[r²SCAN] ZnMn2O3 (space group P-4m2, #115): largest local moment = 3.87 μ_B, volume magnetization μ0M = 0.00 T, lowest energy among non-FM spin configurations, referenced to FM = -251 meV per magnetic atom
[r²SCAN] U2NiC2 (space group I4/mmm, #139): largest local moment = 1.09 μ_B, volume magnetization μ0M = 0.00 T, absolute spin polarisation at the Fermi level = 0.0 %, lowest energy among non-FM spin configurations, referenced to FM = -21 meV per magnetic atom
[r²SCAN] Cs2LiRuO4 (space group Cmc21, #36): largest local moment = 1.29 μ_B, volume magnetization μ0M = 0.22 T
[r²SCAN] Na2AcCmTe4 (space group I-4m2): largest local moment = 6.86 μ_B, volume magnetization μ0M = 0.00 T, lowest energy among non-FM spin configurations, referenced to FM = -4 meV per magnetic atom
[GGA-PBE] tetragonal RbO2 (space group I4/mmm): largest local moment = 0.32 μ_B, volume magnetization μ0M = 0.19 T, absolute spin polarisation at the Fermi level = 100 %, lowest energy among non-FM spin configurations, referenced to FM = 17 meV per magnetic atom
[r²SCAN] Pa3Pt3Bi4 (space group I-43d) (remark: the magnetic order is undecided): largest local moment = 0.93 μ_B, volume magnetization μ0M = 0.00 T, lowest energy among non-FM spin configurations, referenced to FM = -1 meV per magnetic atom
[GGA-PBE] Co7Ir (space group Fm-3m, #225): largest local moment = 1.91 μ_B, volume magnetization μ0M = 1.53 T, absolute spin polarisation at the Fermi level = 58 %, lowest energy among non-FM spin configurations, referenced to FM = 56 meV per magnetic atom
[r2SCAN+U] Cs2CoO3 (space group C2/m, #12): largest local moment = 2.84 μ_B, volume magnetization μ0M = 0.00 T, lowest energy among non-FM spin configurations, referenced to FM = -289.4 meV per magnetic atom
[r²SCAN] CrZrS2 (space group P-3m1) (remark: the magnetic order is undecided): largest local moment = 3.52 μ_B, volume magnetization μ0M = 0.68 T, absolute spin polarisation at the Fermi level = 21 %, lowest energy among non-FM spin configurations, referenced to FM = 3.8 meV per magnetic atom
[r2SCAN+U] NaMn4O5 (space group Cm, #8): largest local moment = 4.18 μ_B, volume magnetization μ0M = 0.00 T, lowest energy among non-FM spin configurations, referenced to FM = -24.9 meV per magnetic atom
[r²SCAN] AgCuF6 (space group P312, #149): largest local moment = 1.05 μ_B, volume magnetization μ0M = 0.00 T
[r²SCAN] La2MnAs2Se (space group Pmmn, #59): largest local moment = 4.01 μ_B, volume magnetization μ0M = 0.00 T, lowest energy among non-FM spin configurations, referenced to FM = -361 meV per magnetic atom
[r²SCAN] MnCo4P (space group R3m, #160): largest local moment = 3.69 μ_B, volume magnetization μ0M = 1.71 T, absolute spin polarisation at the Fermi level = 15 %, lowest energy among non-FM spin configurations, referenced to FM = 61.7 meV per magnetic atom
[r²SCAN] Ca2RhOsO6 (space group P21/c, #14) (remark: the magnetic order is undecided): largest local moment = 1.27 μ_B, volume magnetization μ0M = 0.31 T, lowest energy among non-FM spin configurations, referenced to FM = 0.0 meV per magnetic atom
[GGA-PBE] MoNi4Pd4 (space group I4/mmm, #139): largest local moment = 0.20 μ_B, volume magnetization μ0M = 0.07 T, absolute spin polarisation at the Fermi level = 37 %, lowest energy among non-FM spin configurations, referenced to FM = 0.9 meV per magnetic atom
[GGA-PBEsol] Li2MnS2 (space group I212121, #24): largest local moment = 3.74 μ_B, volume magnetization μ0M = 0.00 T, lowest energy among non-FM spin configurations, referenced to FM = -265 meV per magnetic atom
[r2SCAN+rVV10] Pb2Ni5O12 (space group P2/m, #10): largest local moment = 1.58 μ_B, volume magnetization μ0M = 0.00 T, lowest energy among non-FM spin configurations, referenced to FM = -5 meV per magnetic atom
[r2SCAN+U+rVV10] VOCl2 (space group Imm2, #44): largest local moment = 0.73 μ_B, volume magnetization μ0M = 0.00 T
[r²SCAN] Cs2RuO3 (space group P-62c, #190): largest local moment = 0.87 μ_B, volume magnetization μ0M = 0.00 T, lowest energy among non-FM spin configurations, referenced to FM = -1 meV per magnetic atom
[r2SCAN+U] Li5Al2Mo3O10 (space group Cmc21, #36): largest local moment = 1.60 μ_B, volume magnetization μ0M = 0.00 T, lowest energy among non-FM spin configurations, referenced to FM = -516 meV per magnetic atom
[r²SCAN] GdPd6Bi (space group P4/mmm): largest local moment = 7.02 μ_B, volume magnetization μ0M = 0.00 T, absolute spin polarisation at the Fermi level = 0.0 %, lowest energy among non-FM spin configurations, referenced to FM = -2 meV per magnetic atom
[r²SCAN] MnNiAs (space group P63mc, #186): largest local moment = 3.91 μ_B, volume magnetization μ0M = 1.13 T, absolute spin polarisation at the Fermi level = 57 %, lowest energy among non-FM spin configurations, referenced to FM = 67 meV per magnetic atom
[GGA-PBE] Ca2FeO3Cl (space group P4/nmm, #129): largest local moment = 3.27 μ_B, volume magnetization μ0M = 0.00 T, lowest energy among non-FM spin configurations, referenced to FM = -259 meV per magnetic atom [measured: ordered moment = 3.89 μB (for Fe, at 4 K, by neutron diffraction, on a powder)]
[r2SCAN+U] KCrVF6 (space group F-43m, #216): largest local moment = 2.37 μ_B, volume magnetization μ0M = 0.00 T, lowest energy among non-FM spin configurations, referenced to FM = -64.7 meV per magnetic atom
[r²SCAN] Gd6FeBi2 (space group P-62m, #189): largest local moment = 7.52 μ_B, volume magnetization μ0M = 2.05 T, absolute spin polarisation at the Fermi level = 44 %
[r²SCAN] AcBeSi (space group P63/mmc): largest local moment = 0.14 μ_B, volume magnetization μ0M = 0.10 T, absolute spin polarisation at the Fermi level = 24 %, lowest energy among non-FM spin configurations, referenced to FM = 27 meV per magnetic atom
[r²SCAN] half-Heusler MnCoSb (space group F-43m, #216): largest local moment = 3.68 μ_B, volume magnetization μ0M = 0.73 T, absolute spin polarisation at the Fermi level = 68 %, lowest energy among non-FM spin configurations, referenced to FM = 25 meV per magnetic atom [measured: saturation moment per atom = 1.33 μB (C1b)]
[r²SCAN] Fe3BO6 (space group Pnma): largest local moment = 3.75 μ_B, volume magnetization μ0M = 0.00 T, lowest energy among non-FM spin configurations, referenced to FM = -299 meV per magnetic atom
[r2SCAN+rVV10] Rb3Mn2Cl7 (space group I4/mmm, #139): largest local moment = 4.37 μ_B, volume magnetization μ0M = 0.00 T, lowest energy among non-FM spin configurations, referenced to FM = -63 meV per magnetic atom [measured: ordered moment = 4.2 μB (Sr3Ti2O7 type, for Mn, along c, grown from the melt, neutron diffraction)]
[r²SCAN] Rb2Ba2Bi3 (space group I213, #199): largest local moment = 0.36 μ_B, volume magnetization μ0M = 0.00 T, absolute spin polarisation at the Fermi level = 0.0 %, lowest energy among non-FM spin configurations, referenced to FM = -25 meV per magnetic atom
[r²SCAN] CdCrF6 (space group R-3, #148): largest local moment = 1.62 μ_B, volume magnetization μ0M = 0.22 T, lowest energy among non-FM spin configurations, referenced to FM = 0.0 meV per magnetic atom
[r2SCAN+U] TiVCl6 (space group R-3): largest local moment = 2.41 μ_B, volume magnetization μ0M = 0.20 T, lowest energy among non-FM spin configurations, referenced to FM = 6 meV per magnetic atom